Simulation summary

GGA-PBEsol gives MgCdZnTe3 (P63mc) a calculated min. direct gap of 0.957 eV.
PBE+D3(BJ) gives an I-for-S substitution in ordered CdS₀.₅Se₀.₅ (#115) (doped at 1 in 8, biaxially strained by +3% in the (001) plane) (remark: doubtful: it includes the strain energy of another functional's geometry) a substitutional energy of 0.64 eV.
GGA-PBE predicts that full-Heusler Ni₂MnSn has a magnetic moment per atom of 1.03 Bohr magnetons per atom. Measurements on it find a saturation moment per atom of 1.012 μB (saturation magnetisation).
GGA-PBEsol gives a hcp Lu(0001) slab (10.9 Å thin film) (remark: doubtful: it includes the strain energy of another functional's geometry) an E_surf of 1.28 J/m2.
GGA-PBEsol gives the (11-20) surface of wurtzite GaP (P63mc) (3.9 Å film) (remark: doubtful: it includes the strain energy of another functional's geometry) an E_surf of 0.66 J/m2. Experimentally, GaP (zinc-blende, F-43m) has a surface energy of 1.9 J/m² ((110) face).
GGA-PBEsol predicts that CaSiGe (R3m) has a formation energy from the elements of -0.45 eV atom⁻¹.
MACE-MPA-0 (machine-learned potential) predicts that BaSrTiHfO6 (I-4) has a mean atomic volume of 13.6 Å^3/atom.
LDA predicts that a MnS(110) slab (#225) (6.8 Å thin film) has a WF of 4.60 eV.
GGA-PBEsol gives Nb₆PbSi (#200) a formation energy from the elements of -0.15 eV atom⁻¹.
r²SCAN predicts that a neutral Sb-on-Ga antisite (site 3 of 4) in Ga4AlSb5 (Cm) (30-atom cell) has a calculated highest occupied to lowest unoccupied eigenvalue gap of 0.000 eV.
r²SCAN predicts that ordered Sn₀.₂Ge₀.₈ (#12) (remark: doubtful: it includes the strain energy of another functional's geometry) has a formation energy from the elements of 0.05 eV atom⁻¹.
HSE06@PBE predicts that BaSrLaRuO₆ (#146) has a largest local spin magnetic moment μ_spin of 1.995 μ_B.
GGA-PBEsol predicts that a chalcopyrite AgGaSe₂(110) slab (6.3 Å thin film) has an E_vac − E_CBM of 4.44 eV.
LDA gives the (110) surface of MgZnO2 (P4/mmm) (10.6 Å film) a calculated min. direct gap of 2.673 eV. In experiments on MgZnO2 (alloy, P63mc), the band gap is 4.5 eV (film).
GGA-PBEsol gives SnGe3Si2N8 (Pm) a lattice constant a of 7.970 Å, a unit-cell edge length b of 3.072 Å and a lattice parameter c of 8.073 Å.
GGA-PBE gives a rocksalt ZnO(110) slab (#225) (6.0 Å thin film) an E_vac − E_CBM of 5.12 eV. When ZnO (P63mc) is measured, the electron affinity is 4.3 eV (quoted as conduction band energy).
GGA-PBE gives a Cd-for-Pd substitution (11-fold site) in Pt₃Pd₃GeSi₂ (#38) (11.1% Cd doping) a near-Fermi-level density of states (DOS, window half-width ≈ 0.4 eV) of 0.155 states/eV per atom.
PBE+D3(BJ) gives a sheet of NbWMoS6 (Cm) (2 layers) a cleavage energy Ecl of 0.63 J/m2.
GGA-PBE gives Ag substituting for Zn in Mg3ZnO4 (Pm-3m) (1 in 4) a lattice constant a of 4.304 Å, an average of the 6 shortest interatomic distances from the doping site of 2.273 Å and a volumetric strain based on volume per atom of 2.212 %.
SevenNet-l3i5 (machine-learned potential) predicts that Ni₂Ge₃ (#164) has a mean atomic volume of 14.7 Å^3/atom.
GGA-PBEsol gives InN (#216) a lattice constant a of 4.989 Å. Measurements on InN (F-43m) find a = 4.98 Å (3C, 298 K).
GGA-PBE predicts that a C-for-N substitution in InGaAl₂N₄ (#111) (1-in-16 replacement) has a calculated width of the largest electronic gap close to EF of 1.174 eV.
GGA-PBE gives a NiCuAl(11-20) slab (#156) (6.6 Å thin film) (remark: doubtful: it includes the strain energy of another functional's geometry) an E_surf of 1.46 J/m2.
PET-OMAD-S (machine-learned potential) gives ZrN (#139) a mean atomic volume of 11.8 Å^3/atom. In the lab, ZrN (Fm-3m) shows a volume of 11.99 Å³/atom (diffraction).
WC gives SnS (#62) a formation energy from the elements of -0.57 eV atom⁻¹. In experiments on it, the formation enthalpy is -105 kJ/mol.
SevenNet-l3i5 (machine-learned potential) predicts that TiVSi₄ (#22) has a mean atomic volume of 13.3 Å^3/atom.
rVV10 gives the (101) surface of stishovite (SiO2) (P42/mnm) (11.3 Å film) an E_vac − E_CBM of 3.43 eV. Experiment gives SiO2 (amorphous) an electron affinity of 0.9 eV (298 K).
EAM (force field) gives AgCu₂Al₃ (#10) (remark: doubtful: it relaxed to a cell whose proportions differ from the given one's by over 8%) a lowest optical phonon frequency at Γ (imaginary shown as negative) of 80.53 cm^-1.
r²SCAN gives a beta-ThCl₄(110) slab (11.9 Å thin film) an IP of 8.53 eV.
LAK gives a SrLaGaO₄(100) slab (#107) (9.6 Å thin film) an IP of 4.65 eV.
PET-OMat-S (machine-learned potential) gives a neutral Cd vacancy (site 3 of 3) in Cd3HgZn2Se6 (P3m1) (36-atom cell, from the pure elements) a defect formation energy of 2.89 eV.
GFN1-xTB (tight binding) predicts that Ge₂Si₅ (#44) has a calculated width of the largest electronic gap close to EF of 0.262 eV and a calculated highest occupied to lowest unoccupied eigenvalue gap of 0.262 eV.